Simulation summary

MgZn3O4 (space group Cm), (010) surface, 6.6 Å film by HSE06@PBE → computed minimum direct band gap 3.484 eV [observed: MgZn3O4 (alloy, P63mc): band gap = 3.83 eV (film, optical absorption)]
ordered Bi2S1.5Te1.5 (space group C2/m, #12), two-dimensional crystal, layer count 2 by HSE06 hybrid DFT → computed minimum direct band gap 0.494 eV [observed: bulk Bi2S1.5Te1.5 (alloy, R-3m): band gap = 0.2 eV (ARPES at 10-80 K)]
ordered Zr0.5Hf0.5O2 (space group P21/m, #11) by HSE06@PBE → computed minimum direct band gap 6.527 eV
ordered InTe0.5Se0.25S0.25 (space group Pm, #6) by DFT-LDA → computed minimum direct band gap 0.168 eV